sapphire (Al₂O₃) by DFT (r2SCAN) (remark: without LO-TO splitting) → highest optical phonon frequency at Γ 758 cm⁻¹ [experimental value: highest zone-centre phonon = 751 cm⁻¹ (corundum, ceramic, Raman backscattering)]
hexagonal KB₂₁H₁₈ (P6₃/m, no. 176) by DFT (r2SCAN) → magnetization M 0.00 μB/atom
FeCoPt2 (P4/mmm), neutral Fe vacancy by DFT (r2SCAN) → net magnetic moment of the vacancy supercell relative to the pristine supercell -3.32 μB
rhombohedral Na₂Ca₂SiTe (R3̄m, no. 166) by G₀W₀@r²SCAN (with r²SCAN's spin-orbit coupling added) → calculated smallest direct gap from G0W0 with spin-orbit coupling 1.73 eV, calculated direct QP gap minus fundamental QP gap (G_0W_0, SOC included) 0.00 eV
orthorhombic Bi₁₂NiGa₁₁O₄₈ (Cmmm, no. 65) by hybrid DFT (HSE06) (remark: with spin-orbit coupling) → energy relative to competing phases 146 meV per atom
orthorhombic BaRh₂P₄ (Fddd, no. 70), (111) facet by DFT (r2SCAN) → surface energy 0.69 J/m²
BaSrPd3P3 (Immm) by DFT (r2SCAN) → density 6.63 g/cm3, energy relative to competing phases 20 meV per atom, cohesive energy per atom 4.27 eV per atom, density of states at the Fermi energy 0.29 per eV per atom
hexagonal Be₁₂GeSi₈B₃C₉N₃ (P6₃cm, no. 185), interstitial H (Hᵢ) by the study of a defect (r²SCAN, against HSE06's band edges) → defect formation enthalpy at mid-gap E_F under the growth conditions most favourable to the defect 2.10 eV
Dy3Ni13B2 (P6/mmm) by DFT (r2SCAN) → rigidity modulus 84 GPa, Young's modulus 216 GPa
triclinic Y₁₃C₆₂ (P1̄, no. 2) by DFT-PBEsol → K_0 121 GPa
triclinic Mg₂₁Ta₁₀N₃₀ (P1̄, no. 2) by DFT (r2SCAN) → volume per atom 10.6 Å³ per atom
orthorhombic Ba₅Cr₂O₇ (Immm, no. 71) by DFT (r2SCAN) → K_0 90 GPa
rhombohedral Pb₃O₂(OH)₂ (R3c, no. 161) by vdW-DF-cx → ΔH_f -1.08 eV per atom
triclinic V₂W₁₀O₃₃ (P1̄, no. 2) by hybrid DFT (HSE06) → volume per atom 13.6 Å³ per atom
rhombohedral Ba₁₂SrO₆(O₂)₇ (R3̄, no. 148) by hybrid DFT (HSE06) → calculated direct band gap 5.03 eV, calculated band gap including spin-orbit coupling 5.03 eV
cubic TaRuAs (F4̄3m, no. 216) by DFT (r2SCAN) → calculated bandgap 0.88 eV
monoclinic Sr₁₆PdSn₇O₃₂ (P2/m, no. 10), (010) facet by DFT (r2SCAN) → surface energy 0.79 J/m²
tetragonal LaTiN₂ (P4/nmm, no. 129), (101) facet by DFT (r2SCAN) → surface energy 1.30 J/m²
rhombohedral YCuZr₂O₆ (R3̄m, no. 166) by DFT (r2SCAN) → ΔH_f -3.23 eV per atom
hexagonal NiAuBi₃ (P6₃mc, no. 186) by r²SCAN+rVV10 → magnetization M 0.00 μB/atom
triclinic CdIn₁₀GeTe₁₂Se₆ (P1, no. 1) by r²SCAN+rVV10 → rigidity modulus 12 GPa, Young's modulus 31 GPa
tetragonal Ti₂WRu₅B₂ (P4/mbm, no. 127), (100) facet by DFT (r2SCAN) → surface energy 3.01 J/m²
cubic Ti₆Co₈Be₁₅ (Fm3̄m, no. 225), (110) facet by DFT (r2SCAN) → surface energy 2.51 J/m²
NaLiBa3Ca5B6N12 (Cm) by hybrid DFT (HSE06) → calculated band gap including spin-orbit coupling 3.44 eV